PBEsol gives SiGe3O8 (P-4) (+1.2% biaxial strain in the (001) plane) a calculated lowest direct bandgap of 4.142 eV.
r²SCAN predicts that Ru4Al3Si (Pmmm) has a D_calc of 8.208 g cm⁻³, a ⟨dNN⟩ of 2.525 Å, a length of lattice vector a of 2.966 Å, a b of 4.190 Å, a lattice constant c of 8.357 Å and a ⟨dNN⟩ (Si site, 8-fold coordination) of 2.524 Å.
OFR2 gives Al3RhRu2 (Cmmm) a volume per atom of 13 Å3/atom.
HSE06 gives IrNb6Sn (Pm-3) (remark: without LO-TO splitting) a highest phonon wavenumber at q = 0 (without LO–TO splitting) of 263 cm⁻¹.
LDA predicts that Br5N2P (P1) (remark: doubtful: it includes the strain energy of another functional's geometry) has a ΔHf of -0.5 eV atom⁻¹.
PET-OMat-S (machine-learned potential) gives Cl6HfHg (R-3) (remark: without LO-TO splitting) a highest phonon wavenumber at q = 0 (without LO–TO splitting) of 326 cm⁻¹.
r2SCAN+rVV10 predicts that In2B3As2Sb3 (Imm2) has a mean density of states in a window of roughly ±0.2 eV centred on EF of 0.136 states/eV per atom.
HSE06 gives AgGa2Ge (P4/mmm) a lowest optical phonon frequency at Γ (imaginary shown as negative) of 40.53 cm⁻¹.
HSE06 predicts that HgIn2Te4 (P-42m) has a ΔHf of -0.4 eV atom⁻¹.
SevenNet-0 (machine-learned potential) predicts that SiGe3N4O2 (P1) has a shear sound speed (polycrystalline) of 3.851 km/s and a Debye temperature ΘD from the average sound velocity of 529.4 K.
PBEsol predicts that Ge3HfMn3Sc2 (Amm2) has a ΔHf of -0.6 eV atom⁻¹.
WC gives yttrium orthotantalate (I41/amd) (remark: doubtful: it includes the strain energy of another functional's geometry) a ΔHf of -3.4 eV atom⁻¹. Experiment gives YTaO4 (M' monoclinic, P2/c) a formation enthalpy of -2067 kJ/mol (powder, 298 K, oxide melt solution calorimetry with literature oxide enthalpies).
EAM (force field) predicts that AlCu6Mg (Fm-3m) has a bulk elastic modulus of 107 GPa.
PBEsol gives Al3GaN4 (Cm) (ε_biax = -1% in the (001) plane) a calculated bandgap energy of 3.5 eV. Measurements on Al3GaN4 (alloy, P63mc) find a band gap of 5.2 eV (film, doped, 295 K, photoluminescence).
r²SCAN gives CsAuTeSe2 (C2/c) (remark: doubtful) a directionally averaged hole effective mass (harmonic mean) of 0.666 m_0.
MACE-MPA-0 (machine-learned potential) predicts that ZrTiN2O (Fmm2) has an alloy formation enthalpy from the I4/mmm parent compounds Zr2N2O and Ti2N2O of 28.67 meV/atom.
PET-OMat-S (machine-learned potential) predicts that Ni3Pt (R-3m) ([1-100]–[0001] shear strain: +4.5%) (remark: without LO-TO splitting) has a highest phonon wavenumber at q = 0 (without LO–TO splitting) of 285 cm⁻¹.
HSE06 gives Mg2Cd4Se5Te (P3m1) a calculated bandgap energy of 1.2 eV.
r²SCAN gives As4GeMg2Sn (I-4) an electron effective mass m* of 0.10 m_0.
GFN1-xTB (tight binding) predicts that Al2As3In (I-4m2) (remark: doubtful: it relaxed to a cell whose proportions differ from the given one's by over 8%) has a volume per atom of 23 Å3/atom.
r²SCAN predicts that GaAl6P6As (R3m) has a ΔHf of -0.7 eV atom⁻¹.
LDA (VWN) gives AlNb8 (Fmmm) a calculated bandgap energy of 0.0 eV.
AM05 gives Ag2Al3Pd2 (Imm2) a mean density of states in a window of roughly ±0.4 eV centred on EF of 0.317 states/eV per atom.
r2SCAN+D4 gives Ag2CuF6Ga (C2/m) a lowest optical phonon frequency at Γ (imaginary shown as negative) of 20.06 cm⁻¹, a direction-averaged optical dielectric constant of 3.518 and a polarization-averaged long-wavelength refractive index of 1.875.